First-principles data

* Pd3In in Pm-3m, No. 221: DFT (LDA) density of states within about 0.2 eV of the Fermi energy 0.846 states/eV per atom, average Fermi velocity 3.436 10⁵ m/s
* ordered In0.2Al0.8N in Imm2, No. 44, -3% biaxial strain in the (001) plane: DFT-r2SCAN lowest zone-center optical phonon frequency (negative if imaginary) 113.0 1/cm, directionally averaged lattice thermal conductivity κ_L at room temperature 95.55 W m-1 K-1, directionally averaged lattice thermal conductivity at room temperature without isotope scattering 95.95 W m-1 K-1
* NbTi3N4 in Pmmm, No. 47: MS-PBEl theoretical E_g 0.0 eV
* Y3AsTe2 in P-3m1, No. 164: DFT-HSE06 formation energy from the elements -1.7 eV/atom
* Ge3C in Imm2: r2SCAN+SOC average volume per atom 17 Å³ per atom
* RbBeCl3 in Cmc21, No. 36: AM05 (remark: doubtful: it includes the strain energy of another functional's geometry) formation energy from the elements -1.7 eV/atom
* CsScGeBr6 in P312, No. 149, at 1 GPa: DFT-PBEsol average volume per atom 35 Å³ per atom
* Ba4PI4Br in C2/m, No. 12, +0.8% biaxial strain in the (100) plane: DFT-PBEsol (remark: without LO-TO splitting) highest optical phonon frequency at Γ 195 1/cm
* CuNiSn4 in P4/mmm, No. 123: DFT-PBEsol compression modulus 84 GPa
* ZnInGaSeS2Te in P1, No. 1: PET-OMAD-S+D3(BJ) (machine-learned potential) compression modulus 43 GPa
* Ti6NbMoC4 in R3m: SevenNet-l3i5 (machine-learned potential) Hill-averaged shear modulus G_H 68.93 GPa, aggregate Young's modulus Y (VRH) 180.8 GPa, single-crystal elastic constant C11 254.8 GPa, single-crystal elastic constant C12 122.4 GPa, single-crystal elastic constant C13 103.4 GPa, single-crystal elastic constant C33 268.7 GPa
* W4Nb3Mo in Cm, No. 8: DFT-PBEsol longitudinal sound speed in the polycrystalline material 5.373 km s⁻¹, v_t (polycrystal) 2.785 km s⁻¹, θ_D from elastic constants 366.8 K
* Ca2Cu in I4/mmm, No. 139: TM formation energy from the elements 0.1 eV/atom
* VIr3 in P63/mmc: DFT-PBEsol average volume per atom 14 Å³ per atom [expt.: VIr3 (Pm-3m): volume = 13.85 Å³/atom (diffraction)]
* BaRhZn2 in R3m, No. 160: PET-MAD-S 1.6 (machine-learned potential) lowest zone-center optical phonon frequency (negative if imaginary) 52.19 1/cm
* ordered In0.75Al0.25P0.5As0.5 in R3m, No. 160: MGGAC theoretical E_g 1.8 eV